KAs4N3O6 (P6/mmm): theory against experiment

Lattice constant c
- experiment: 9.486 Å (single crystal, 45 K, synchrotron single-crystal X-ray diffraction)
- calculated, r²SCAN+D3(BJ): 9.314 Å

Lattice constant a
- experiment: 5.242 Å (single crystal, 45 K, synchrotron single-crystal X-ray diffraction)
- calculated, r²SCAN+D3(BJ): 5.227 Å